Simulation summary

Within DFT (r2SCAN), Fe6SnSb in P-6m2 is found to have a magnetization M of 2.0 μB/atom.
ZnBa2TeO6 in Fm-3m was studied in hybrid DFT (HSE06), where its calculated VBM–CBM gap equals 2.7 eV. In the lab, ZnBa2TeO6 (12-layer polytype, R-3m) shows a band gap of 3.52 eV (powder, UV-visible absorption).
The (10-11) surface of Tl2In2Se3 in P-62m was studied in r2SCAN+rVV10, where its γ_surf equals 0.4 J/m^2.
TaFe2Ca2N5 in Pbam was studied in DFT (r2SCAN), where its volume equals 12 Å3/atom.
Within the RPA on formation and cohesion (on r2SCAN's orbitals), AlLiB4C4 in Cmce is found to have a RPA cohesive energy of 5.76 eV atom⁻¹ and an ACFDT-RPA formation energy of -0.21 eV atom⁻¹.
Within DFT (r2SCAN), Ba3Sb2P4 in P21/c is found to have a formation energy from the elements of -0.9 eV atom⁻¹.
Within r2SCAN+rVV10, In3CuSb2Te2 in P-4m2 is found to have an elastic shear modulus of 22 GPa and a Young's modulus E of 56 GPa.
Within DFT (r2SCAN), SnIn11 in P6/mmm is found to have a volume of 27 Å3/atom.
Ti4Mn6AlGe in Amm2 was studied in DFT (r2SCAN), where its bulk modulus equals 81 GPa.
Within r2SCAN+rVV10, MoZrO5 in P21/c is found to have a volume of 12 Å3/atom.
MoCr3Mg2Te8 in R-3m was studied in hybrid DFT (HSE06), where its calculated VBM–CBM gap equals 0.7 eV.
Within DFT (r2SCAN), Cr3TiEuAs5 in P3m1 (remark: the magnetic order is undecided) is found to have a largest atomic magnetic moment of 6.74 μ_B, a saturation magnetisation μ_0M_s of 0.28 T, an unsigned degree of spin polarisation at E_F of 46 % and a FM stabilisation energy against the most favourable competing order of -56 meV per magnetic atom.
Within DFT (r2SCAN), Y2Sr2Se5 in C2/m (no spin) is found to have a volume of 31 Å3/atom.
Within r2SCAN+U+rVV10, NbSnCoO6 in Pnc2 is found to have a largest atomic magnetic moment of 3.03 μ_B, a saturation magnetisation μ_0M_s of 0.00 T and a FM stabilisation energy against the most favourable competing order of -12 meV per magnetic atom.
MnCoP in Pnma was studied in DFT (r2SCAN), where its largest atomic magnetic moment equals 3.15 μ_B, its unsigned degree of spin polarisation at E_F equals 48 % and its FM stabilisation energy against the most favourable competing order equals 49 meV per magnetic atom.
Within hybrid DFT (HSE06), V3CuO8 in P-1 is found to have a calculated VBM–CBM gap of 2.4 eV.